{"compound": "Na2RuTaO6", "space_group": "#14", "method": "r²SCAN", "cell volume per atom [Å³/atom]": 11.2}
{"compound": "Pb2OI2", "space_group": "#12", "method": "DD-r2SCANH with spin-orbit coupling", "excess of the smallest direct bandgap over the fundamental bandgap at the DD-r2SCANH level [eV]": 0.17}
{"compound": "TiO2", "space_group": "#166", "method": "r²SCAN", "cell volume per atom [Å³/atom]": 11.9, "experiment": "TiO2 (P42/mnm): volume 10.40 Å³/atom (diffraction)"}
{"compound": "Ba3Fe2O7", "space_group": "#156", "method": "r2SCAN+U", "largest local moment [Bohr magnetons]": 3.52, "J_s [T]": 0.00, "E(lowest non-FM order) − E(FM) [meV per magnetic atom]": -1}
{"compound": "CeFeSnH2", "space_group": "#63", "method": "r²SCAN", "D_calc [g/cm^3]": 7.02, "signed distance to the hull of all other phases (positive above) [meV/atom]": 109, "E_coh per atom [eV atom⁻¹]": 3.69, "N(E_F) [per eV per atom]": 0.19}
{"compound": "Sm4N2S3", "space_group": "#12", "method": "HSE06", "remark": "4f levels left out", "calculated band gap E_g [eV]": 2.08}
{"compound": "Rb2Ni3O4", "space_group": "#166", "method": "r²SCAN", "D_calc [g/cm^3]": 4.85, "signed distance to the hull of all other phases (positive above) [meV/atom]": -3, "E_coh per atom [eV atom⁻¹]": 4.23}
{"compound": "WFe4NiAl4", "space_group": "P4/nmm", "method": "r²SCAN", "remark": "the magnetic order is undecided", "largest local moment [Bohr magnetons]": 0.32, "J_s [T]": 0.00, "unsigned degree of spin polarisation at E_F [%]": 0.0, "E(lowest non-FM order) − E(FM) [meV per magnetic atom]": -0.2}
{"compound": "LiMn3O6", "space_group": "#11", "method": "r2SCAN+U", "calculated band gap E_g [eV]": 0.21}
{"compound": "Zn2NBr", "space_group": "#33", "method": "r2SCAN+rVV10", "heat of formation [eV atom⁻¹]": -0.52}
{"compound": "CaAg", "space_group": "#221", "method": "r²SCAN", "cell volume per atom [Å³/atom]": 25.0, "experiment": "CaAg (Cmcm): volume 27.22 Å³/atom (diffraction)"}
{"compound": "VP4", "space_group": "#15", "method": "r2SCAN+rVV10", "heat of formation [eV atom⁻¹]": -0.46}
{"compound": "MnRh3S6", "space_group": "#4", "method": "r2SCAN+rVV10", "remark": "the magnetic order is undecided", "largest local moment [Bohr magnetons]": 3.62, "J_s [T]": 0.00, "unsigned degree of spin polarisation at E_F [%]": 0.0, "E(lowest non-FM order) − E(FM) [meV per magnetic atom]": -1}
{"compound": "RaPtI6", "space_group": "#84", "method": "r2SCAN+rVV10", "cell volume per atom [Å³/atom]": 41.1}
{"compound": "LiMgGeSe3", "space_group": "P-31m", "method": "HSEsol", "heat of formation [eV atom⁻¹]": -1.01}
{"compound": "Cs2Bi2MnS5", "space_group": "#62", "method": "HSE06", "calculated smallest direct gap [eV]": 2.41}
{"compound": "ReNiP", "space_group": "#62", "method": "r²SCAN", "cell volume per atom [Å³/atom]": 11.9}
{"compound": "CsV2O5", "space_group": "P4/nmm", "method": "r2SCAN+U", "calculated band gap E_g [eV]": 1.66}
{"compound": "Ti2Mn3Ga", "space_group": "#12", "method": "r²SCAN", "net magnetic moment μ [μB/atom]": 0.00}
{"compound": "Rb4Ni3F12", "space_group": "#10", "method": "r2SCAN+U", "D_calc [g/cm^3]": 4.11, "signed distance to the hull of all other phases (positive above) [meV/atom]": 30}
{"compound": "Cs2U3Ge2O13", "space_group": "#166", "method": "r2SCAN+U", "heat of formation [eV atom⁻¹]": -2.76}
{"compound": "SrCd2Si2", "space_group": "#139", "system": "compare: mixture", "method": "LDA", "V_LDA [Å³/atom]": 21.05, "formation energy in the local density approximation [eV atom⁻¹]": -0.277}
{"compound": "Tl3OI", "space_group": "#221", "method": "r2SCAN+rVV10", "D_calc [g/cm^3]": 8.64, "signed distance to the hull of all other phases (positive above) [meV/atom]": 237, "E_coh per atom [eV atom⁻¹]": 2.74, "N(E_F) [per eV per atom]": 0.23}
{"compound": "GdHfRe4", "space_group": "P63mc", "method": "r²SCAN", "cell volume per atom [Å³/atom]": 17.9}